B9BaLiO15 [R-3c] | PBE0 | formation energy from the elements: -2.65 eV atom⁻¹
CrB-type yttrium monosilicide | PET-OMat (a learned potential that was trained on PBE), at its own relaxed structure and not DFT's | formation energy from the elements: -0.86 eV atom⁻¹ [measured: formation enthalpy -135 kJ/mol (298 K)]
L12 YPt3 [Pm-3m] | r²SCAN+D4 | formation energy from the elements: -1.06 eV atom⁻¹ [measured: formation enthalpy -347.6 kJ/mol (direct synthesis calorimetry)]
CdMoTeO6 [P-421m] | r²SCAN | formation energy from the elements: -1.65 eV atom⁻¹
copper(II) oxysulfate [C2/m] | rVV10 | formation energy from the elements: -0.99 eV atom⁻¹ [measured: formation enthalpy -223.8 kcal/mol (single crystal, 298 K)]
alpha-molybdic anhydride | HSE06 (remark: it relaxed far from the starting structure) | formation energy from the elements: -1.86 eV atom⁻¹ [measured: formation enthalpy -180.3 kcal/mol (orthorhombic MoO3 type, 298 K)]
hexagonal GaMnPt | LDA | formation energy from the elements: -0.30 eV atom⁻¹
AlC3Nb4 [P63/mmc] | BLYP | formation energy from the elements: -0.52 eV atom⁻¹